Compound  Symmetry  Case  measured  Method  Remark  Result
FeSbO4  I41md  -  FeSbO4 (rutile, P42/mnm): density 6 g/cm³ (powder)  r2SCAN  -  ρ 6.186 g/cc; average nearest-neighbour interatomic distance 1.941 Å; lattice parameter along the a axis 6.551 Å; unit cell dimension c 6.046 Å; mean Sb-site bond distance (CN = 6) 1.997 Å
helium (He)  Im-3m  P = 1.5 GPa  -  r2SCAN+rVV10  -  V/N 10.4 A^3/atom
Al4C5Zr2  R-3m  (10-10) biaxial strain, ε = -1.5%  unstrained Al4C5Zr2 (R3m): volume 11.86 Å³/atom (diffraction)  PBEsol  -  V/N 11.6 A^3/atom
TiNbSe  P4/nmm  -  -  TPSS  doubtful: it includes the strain energy of another functional's geometry  enthalpy of formation -0.79 eV atom⁻¹
Ge3LaMg4  P4/mmm  -  -  r2SCAN  -  V/N 22.0 A^3/atom
Mo3S8Ta  Imm2  -  -  r2SCAN+D3(BJ)  -  DOS within ~0.4 eV of E_F 0.248 states/eV per atom
FeRhTlZr  F-43m  -  -  r2SCAN  -  DOS within ~0.2 eV of E_F 0.288 states/eV per atom; avg. Fermi velocity v_F 2.291 10⁵ m/s; isotropic shear modulus μ (Hill approximation) 80.10 GPa; modulus of elasticity (Hill average) 208.4 GPa; elastic tensor component C11 258.8 GPa; elastic tensor component C12 132.1 GPa
Ge3N8Si3  R3  -  -  PBEsol  -  theoretical band-gap energy 3.04 eV
S4VW  Cm  at the lattice parameters of WMoS4  -  TASK  -  DOS within ~0.2 eV of E_F 0.401 states/eV per atom
NpZn3  Pm-3m  -  -  SevenNet-l3i5 (machine-learned potential)  not the ground state  K_0 43 GPa
Y2Mn3RuSi4  P-4m2  -  -  HISS  -  theoretical band-gap energy 0.00 eV
CsErS2  P6_3/mmc  -  -  PET-OMat-S (machine-learned potential)  not the ground state  lowest optical phonon frequency at Γ (imaginary shown as negative) 32.95 1/cm
Al3As4In3P2  P3m1  (0001) biaxial strain, ε = -1.5%  -  PBEsol  -  average electron effective mass 0.06 m0
Cd3Mg2S3Se2  Imm2  -  -  MACE-MPA-0 (machine-learned potential)  -  V/N 26.5 A^3/atom
Ag2GaZr  Fm-3m  -  -  SOGGA  -  V/N 17.3 A^3/atom
Al5RuSc  P4/mmm  -  -  PBEsol+DMFT  -  long-time d-shell moment in the paramagnet (maximum over sites) 0.055 Bohr magnetons; max. d-shell μ_inst 1.349 Bohr magnetons; quasiparticle mass enhancement 1.034